Computed values

Calculations on NiPd3 [I4/mmm] with r²SCAN yield a mean atomic volume of 14.0 A^3/atom.
With HSE06+D3, we obtain for ScBiO4 [P4/nbm, tetragonal] a mean atomic volume of 11.3 A^3/atom.
Calculations on Ta8TiGd7O32 [C2, monoclinic] with r²SCAN (remark: the magnetic order is undecided) yield a magnetization M of 0.12 μ_B/atom.
Calculations on Nb3HfGe4Sb3Te [P4mm, tetragonal] with r²SCAN yield a mean atomic volume of 19.7 A^3/atom.
With r²SCAN, we obtain for a (1 0 0)-oriented surface of RuMo5V6 [Immm, orthorhombic] a vacuum work function of 4.63 eV.
With r2SCAN+rVV10, we obtain for Ag3KGe4Si3S12 [P-43n, cubic] a ΔHf of -0.57 eV/atom.
Calculations on TaHf3NaC3Se2 [R3m, rhombohedral] with r²SCAN yield a density of 10.17 g/cm^3, an energy above the lowest-energy combination of other phases of 86 meV atom⁻¹, a cohesive energy of 6.72 eV/atom and a total density of states (TDOS) at EF of 0.15 per eV per atom.
Calculations on Bi2Pt5Sc [I4/mmm, tetragonal] with GGA-PBEsol yield a density of 14.64 g/cm^3, an energy above the lowest-energy combination of other phases of 22 meV atom⁻¹ and a total density of states (TDOS) at EF of 0.41 per eV per atom.
With r2SCAN+rVV10, we obtain for BePo [P63mc] a density of 7.25 g/cm^3, an energy above the lowest-energy combination of other phases of 6 meV atom⁻¹ and a cohesive energy of 3.28 eV/atom. Measurements on BePo (sphalerite, F-43m) find a density of 7.3 g/cm³.
With r2SCAN+U, we obtain for vanadia [P-4m2, tetragonal] a ΔHf of -2.28 eV/atom. As measured, V2O5 (Pmmn) has a formation enthalpy of -2.296 eV/atom (powder, 298 K, standard enthalpy quoted from the CRC Handbook).
With r²SCAN, we obtain for a (1 1 0)-oriented surface of Cu2La2BaO7 [I4/mmm, tetragonal] a surface energy γ of 1.22 J/m^2.
With r2SCAN, against HSE06's band edges, we obtain for N on O's site in Ag2ZrSiO5 [Pnma] a position of the defect's donor level below E_CBM of 1.88 eV, an acceptor charge transition level referenced to the VBM of 1.66 eV, an ionization energy of the deepest defect level, measured from the nearer band edge of 1.24 eV, a defect-related photoluminescence (PL) peak energy of 1.04 eV and a classical barrier for nonradiative carrier capture of 0.43 eV.
Calculations on NiBa3O5 [I4/mcm, tetragonal] with r²SCAN yield a magnetization M of 0.44 μ_B/atom.
Calculations on TiGd2O5 [P21/c, monoclinic] with HSE yield a mean atomic volume of 14.4 A^3/atom.
With r²SCAN, we obtain for ThMg27B56 [P6/m] a magnetization M of 0.00 μ_B/atom.
Calculations on a (1 0 0)-oriented surface of Sn8Ga31TcSb16Te7I [Cm, monoclinic] with r2SCAN+rVV10 (remark: may be polar) yield a surface energy γ of 0.64 J/m^2.
Calculations on MoMg3N4 [Pmn21, orthorhombic] with r2SCANh yield a mean atomic volume of 12.7 A^3/atom.
Calculations on a (0 0 1)-oriented surface of Zr2Hf2N5H [C2, monoclinic] with GGA-PBEsol yield a vacuum work function of 2.05 eV.
Calculations on a (01-13)-oriented surface of ditantalum boride [P-3m1, trigonal] with r²SCAN yield a vacuum work function of 4.06 eV.
With RPBE, we obtain for a (0 0 1)-oriented surface of AgPd9Ir4Cr8Mg2 [P4/mmm, tetragonal] an E_ads(O) from RPBE of 0.37 eV, an E_ads of CO (RPBE) of -1.04 eV and an energy of adsorption of O minus that of CO using the Hammer–Hansen–Nørskov revised PBE (RPBE) functional of 1.41 eV.
Calculations on W4Mg3Se8Br6 [P312, trigonal] with r2SCAN+rVV10 yield a density of 6.27 g/cm^3, an energy above the lowest-energy combination of other phases of 15 meV atom⁻¹ and a cohesive energy of 4.36 eV/atom.
Calculations on La2GeO4S [Pbcm, orthorhombic] with HSE yield a computed minimum direct band gap of 3.61 eV, a computed band gap in the presence of spin-orbit coupling of 3.59 eV, a density of 5.49 g/cm^3 and an energy above the lowest-energy combination of other phases of 5 meV atom⁻¹.
With r2SCAN+rVV10, we obtain for a neutral Te vacancy in Sr4CuSbTe3 [P63/mmc] (Te-rich) a ΔEf of 4.55 eV.
With r²SCAN, we obtain for Zn4Ba4Ge19 [I-42m, tetragonal] a ΔHf of -0.30 eV/atom.
Calculations on Rb2Sr2GeNb2O10 [P4/mmm, tetragonal] with r²SCAN yield a bulk modulus B of 103 GPa.
With r2SCAN+rVV10, we obtain for Cd3Mg2TeS4 [I-4m2, tetragonal] a ΔHf of -1.05 eV/atom.
Calculations on Bi2Ir [P21/c, monoclinic] with r²SCAN yield an elastic shear modulus of 56 GPa and a modulus of elasticity of 141 GPa.
Calculations on strontium magnesium tungstate [I4/m, tetragonal] with r²SCAN yield a ΔHf of -3.03 eV/atom.
With r²SCAN, we obtain for RuSn2Zr12AlO32 [Fmm2, orthorhombic] a density of 6.11 g/cm^3, an energy above the lowest-energy combination of other phases of 60 meV atom⁻¹ and a cohesive energy of 6.89 eV/atom.
With r2SCAN+rVV10, we obtain for a (11-20)-oriented surface of boron monoarsenide [P63mc, hexagonal] a surface energy γ of 1.67 J/m^2.
With r²SCAN, we obtain for AlRu2Fe2Ti2SiH [Pmmm, orthorhombic] a density of 7.35 g/cm^3, an energy above the lowest-energy combination of other phases of 186 meV atom⁻¹, a cohesive energy of 5.12 eV/atom and a total density of states (TDOS) at EF of 0.04 per eV per atom.
Calculations on MgSi2C2 [R-3m, rhombohedral] with r²SCAN yield a mean atomic volume of 11.2 A^3/atom.